[MACE-MPA-0+D3(BJ) (machine-learned potential)] ordered Mg0.5Zn0.5Se [R3m]: heat of formation = -0.95 eV atom⁻¹
[DFT (LDA)] Nb3VO8 (niobium vanadium oxide) [C222]: heat of formation = -2.90 eV atom⁻¹
[DFT-PBEsol] Rb2SnBr3Cl3 [Fmm2] (remark: doubtful: it includes the strain energy of another functional's geometry): heat of formation = -1.44 eV atom⁻¹
[DFT-r2SCAN] ordered In0.4Ga0.4Al0.2P0.4As0.6 [Cm]: heat of formation = -0.46 eV atom⁻¹
[PET-OMAD-S (machine-learned potential)] wurtzite gallium antimonide [P63mc]: heat of formation = -0.12 eV atom⁻¹; vs expt.: GaSb (F-43m): formation enthalpy = -41.9 kJ/mol
[PET-MAD-S 1.6+D3(BJ) (machine-learned potential)] Bi4Sb2Te9 [C2/m]: heat of formation = -0.25 eV atom⁻¹
[MACE-MPA-0 (machine-learned potential)] Nb5SiC6 [P31m]: heat of formation = -0.21 eV atom⁻¹
[DFT-PBEsol] SnSi5 (tin silicide) [P3m1]: heat of formation = 0.10 eV atom⁻¹
[rev-vdW-DF2] ordered HfS0.5Se1.5 [Pm], 2D form, number of layers: 1: heat of formation = -1.36 eV atom⁻¹
[BLYP] Na8Tl2Cl3F5Br2 [Pm] (remark: doubtful: it includes the strain energy of another functional's geometry): heat of formation = -2.17 eV atom⁻¹
[SevenNet-0 (machine-learned potential)] ordered In4Se2.75S0.25 [Pm] (remark: doubtful: it relaxed to a cell whose proportions differ from the given one's by over 8%): heat of formation = -0.44 eV atom⁻¹
[vdW-DF-cx] Mg2Cd2HgTe5 [R3m] (remark: doubtful: it includes the strain energy of another functional's geometry): heat of formation = -0.49 eV atom⁻¹
[r²SCAN+D3(BJ)] LiAlPI [R3m] (remark: doubtful: it includes the strain energy of another functional's geometry): heat of formation = -0.25 eV atom⁻¹
[MACE-MPA-0 (machine-learned potential)] W-Co-Ni compound W2CoNi [Pmmm]: heat of formation = 0.05 eV atom⁻¹
[WC] YScTa2O8 (yttrium scandium tantalum oxide) [P2] (remark: doubtful: it includes the strain energy of another functional's geometry): heat of formation = -3.28 eV atom⁻¹
[DFT (LDA)] hexagonal niobium disilicide (remark: doubtful: it includes the strain energy of another functional's geometry): heat of formation = -0.64 eV atom⁻¹; vs expt.: formation enthalpy = -0.464 eV/atom (298 K)